Calculated properties

SrTiGeO5 in #14, -1.2% biaxial strain parallel to (001); rigid-ion Morse (force field) (remark: doubtful); volume 12.9 Å³ per atom [experimental value: unstrained SrTiGeO5 (P21/c): volume 12.75 Å³/atom (diffraction)]